Calculated properties

compound	symmetry	case	method	calculated band gap [eV]	experiment
CuKS	Pnma, #62	-	hybrid DFT (HSE06)	3.08	-
ZnMgO2	P4/mmm, #123	at 15 GPa	TPSS	2.28	ZnMgO2 (alloy, P63mc): band gap 4.5 eV (film)
Sc3GeTe2	Immm, #71	using the Sc3SiTe2 cell parameters	DFT (r2SCAN)	0.00	-
MgAl2Se4	I-42m	+3% biaxial strain in the (001) plane	GW (G0W0 from r2SCAN)	3.61	-
CdCu2SiS2Te2	C2, #5	-	DFT (LDA)	0.63	-
Zn4Au4Y2CaSr	C2/m, #12	(001) in-plane biaxial strain of +2.4%, no out-of-plane cell relaxation	DFT (r2SCAN)	0.00	-
KBaBi	F-43m	on the lattice of KBaSb	DFT (r2SCAN)	1.18	-
BeSiAs2	I-42d, #122	using the BeSiP2 cell parameters	GW (G0W0 from r2SCAN)	1.31	-
AgLi4Br5	R3m, #160	-	B3PW91	4.17	-
ZnHOF	R3m, #160	initial space group Cm	DFT (LDA)	2.85	ZnHOF (Pna21): optical gap 3.25 eV (298 K, indirect transition assumed, UV-Vis Tauc plot)
Zr2N2O	C2/m, #12	-	HISS	3.35	-
HgPdS2	P3m1, #156	using the PtHgS2 cell parameters	DFT (PBEsol)	0.30	-
Cu2RuSc3	P4/mmm, #123	-	WC	0.00	-
GaZn2AgBa	Imm2, #44	at 2 GPa	HISS+SOC	0.00	-
AlSr	Cmcm, #63	-	hybrid DFT (HSE06)	0.00	-
GaZr2Sb3	P-4m2, #115	-	HISS+SOC	0.00	-
Cd3Mg2Se5	R3m, #160	-	B1WC	1.98	-
AlGaInP3	C2221, #20	-	GW (G0W0 from r2SCAN)	2.21	-
alpha-SnS	Pnma	-1.5% biaxial strain in the (001) plane	CAM-B3LYP	3.81	unstrained SnS (orthorhombic, Pnma): band gap 1.1 eV (approximate)
MgZnS2	P3m1	+2% uniaxial strain along [1-100]	hybrid DFT (HSE06)	3.57	-
magnesium boron nitride (Mg3BN3)	P4/mmm, #123	optimization started from an orthorhombic Pmmm cell	hybrid DFT (HSE06)	1.19	-
InNaCs2H6	Fm-3m, #225	-	r2SCAN+D3(BJ)	1.81	-
GaIr2Mo	P4/mmm, #123	-	PBEsol+DMFT	0.00	-
InK3Br4	I4/mmm, #139	-	DFT (r2SCAN)	2.72	-
In4Ga2P3As3	P3m1	at 4 GPa	MGGAC	1.34	-
pyrite-type silicon dioxide	-	at 6 GPa	DFT (r2SCAN)	5.66	SiO2 (phase not stated) at ambient pressure: band gap 9.0 eV (300 K)
SnIn5Ni2Sr2	C2, #5	-	hybrid DFT (HSE06)	0.00	-
Al5CuTa2	P4/mmm, #123	-	mBEEF	0.00	-
CdThNAs	R-3m, #166	+1.5% strain applied along the [11-20] axis	DFT (PBEsol)	0.40	-
calcium diazenide (CaN2)	I4/mmm, #139	using the SrN2 cell parameters	vdW-DF-C09	0.00	-
zirconium ditelluride (ZrTe2)	R-3m, #166	-	HSE12	0.00	-
Zn3MgS4	C2/m, #12	using the MgCd3S4 cell parameters	hybrid DFT (HSE06)	2.07	Zn0.75Mg0.25S (alloy, P63mc): band gap 3.95 eV (film, 300 K, optical transmission)